{"compound": "Ni6Si2B", "space_group": "P-62m", "method": "PBEsol", "volume [Å³/atom]": 10.0, "expt.": "volume = 10.38 Å³/atom (diffraction)"}
{"compound": "CoCuAl3", "space_group": "C2/m", "system": "spin-orbit: if heavy", "method": "phonons alone in r²SCAN, at 300 K", "phonon-limited electrical resistivity at 300 K [μΩ cm]": 7.45, "conduction-electron mean free path at 300 K calculated with r2SCAN plus any correction for spin-orbit interaction [nm]": 24.9}
{"compound": "manganese iron boride MnFeB4", "space_group": "Pmc21", "system": "double counting: fixed, bands: r2scan, kelvin: 600, wavelength: 5000", "method": "r²SCAN+DMFT at 600 K with a fixed double counting, paramagnetic, from the conductivity under 0.5 eV", "effective plasma frequency ω_p from the DMFT optical spectral weight below 0.5 eV [eV]": 2.86}
{"compound": "AlSiCN", "space_group": "R3m", "method": "r²SCAN", "formation energy [eV per atom]": -0.91}